Calculated properties

* La-Pt-In compound LaPtIn in P-62m: DFT (r2SCAN) density of states at the Fermi level 0.79 per eV per atom
* Fe6Pd12Au in R-3: DFT (r2SCAN) electronic density of states N(EF) with SO coupling 0.62 per eV per atom
* zirconium aluminum antimonide (Zr6AlSb2) in P-62m: DFT (r2SCAN) stiffness coefficient c11 201 GPa, stiffness coefficient c12 83.5 GPa, stiffness coefficient c13 79.3 GPa, stiffness coefficient c33 144 GPa, stiffness coefficient c44 68.6 GPa
* La-Y-Rh-Zn compound LaYRhZn in F-43m: DFT (r2SCAN) minimum La–Rh interatomic distance 3.10 Å, minimum La–Zn interatomic distance 3.10 Å, minimum Y–Rh interatomic distance 3.10 Å
* La-Zr-Ir-Zn compound LaZrIr2Zn in I-4m2: DFT (r2SCAN) resistivity–mean free path product along the worst axis 19.9 ×10⁻¹⁶ Ω m²
* C7H15NO5 in P2_1: r2SCAN+rVV10 number of electrons in occupied 2p states per N atom 3.7, normalized first moment of the occupied N 2p projected density of states about the VBM -7.04 eV
* La-Mg-Al compound LaMg14Al in Amm2: DFT (r2SCAN) ωp 4.09 eV, RMS Fermi velocity 6.15 ×10⁵ m/s, ρ·λ 19.6 ×10⁻¹⁶ Ω m², minimum plasma energy ħω_p 3.06 eV, maximum Drude plasma frequency 4.54 eV, ρ × λ (best axis) 16.3 ×10⁻¹⁶ Ω m²
* sodium yttrium indium bromide (Na2YInBr6) in R3: r2SCAN+SOC spin splitting of the valence band 6 meV, VB spin-splitting coefficient α 0.08 eV Å, magnitude of the conduction-band spin splitting 74 meV
* barium palladium neptunium oxide (BaPdNpO6) in P-31c: DFT (r2SCAN) density of states effective mass for electrons 5.9 m₀, effective DOS Nc (T = 300 K) 3.6e+20 cm⁻³, spacing of the two lowest conduction bands in the spin channel of the CBM 0.00 eV, separation between the spin-up and spin-down conduction band minima 0.06 eV, mh* (DOS) 34 m₀, effective DOS Nv (T = 300 K) 5.1e+21 cm⁻³
* PdPtGa in Pnma: DFT (r2SCAN) ωp 4.63 eV, RMS Fermi velocity 5.98 ×10⁵ m/s, ρ·λ 14.8 ×10⁻¹⁶ Ω m², minimum plasma energy ħω_p 3.02 eV, maximum Drude plasma frequency 5.70 eV, ρ × λ (best axis) 11.3 ×10⁻¹⁶ Ω m²
* strontium calcium antimonide (SrCaSb4) in Pm: r2SCAN+rVV10 bulk modulus B 35 GPa
* C10H4Fe2O7S in P-1: hybrid DFT (HSE06) calculated band-gap energy 3.7 eV
* V-Ga-Al compound V4GaAl4 in I4/mmm: DFT (r2SCAN) mean atomic volume 15 A^3/atom
* C1 Hf4 Mg2 N1 in P-3m1: DFT (r2SCAN) intensity reflection coefficient at 450 nm 42 %, intensity reflection coefficient at 550 nm 47 %, intensity reflection coefficient at 633 nm 55 %, intensity reflection coefficient at 650 nm 56 %
* Cu6AuZn12 in R-3: DFT (r2SCAN) nearest-neighbour Zn–Zn distance 2.56 Å, minimum Cu–Zn interatomic distance 2.59 Å, minimum Au–Zn interatomic distance 2.72 Å
* BaSrRhCu in R3m: r2SCAN+rVV10 mean atomic volume 32 A^3/atom
* Ba2ThMg2Bi4 in C2/m: r2SCAN+rVV10 shifted to the HSE06 gap n∞ 3.88, optical dielectric constant 15.1, index of refraction at 589 nm 4.35, optical anisotropy Δn in the long-wavelength limit 0.441, 589 nm birefringence 0.553, optical absorption edge at 1 μm⁻¹ (direct transitions only) 0.45 eV
* C1 Hf3 Se3 in P2_1/m: DFT (r2SCAN) avg. Bader charge (Hf) 1.89 e, avg. Bader charge (C) -2.31 e, avg. Bader charge (Se) -1.12 e
* barium palladium phosphide (BaPdP) in P2_1/c: r2SCAN+rVV10 minimum Pd–P interatomic distance 2.29 Å, minimum Ba–Pd interatomic distance 3.29 Å
* O5 Pb3 S1 in Cmc2_1: r2SCAN+rVV10 calculated lowest direct bandgap 3.11 eV, calculated electronic band gap Eg with SOC included 2.81 eV
* C10H9N3OS in P-1: r2SCAN+rVV10 mean atomic volume 10 A^3/atom; vs expt.: volume = 10.74 Å³/atom (293 K, diffraction)
* thulium silver germanide (TmAgGe) in P-62m: DFT (r2SCAN) Bader volume averaged over Tm sites 16.0 Å^3, Bader volume averaged over Ag sites 20.5 Å^3, Bader volume averaged over Ge sites 23.1 Å^3
* lanthanum yttrium cobalt oxide (LaYCo2O6) in Pmc2_1: r2SCAN+U mean atomic volume 11 A^3/atom
* Br1 Cl3 K4 in Cmmm: r2SCAN+rVV10 minimum K–Cl interatomic distance 3.11 Å, minimum K–Br interatomic distance 3.21 Å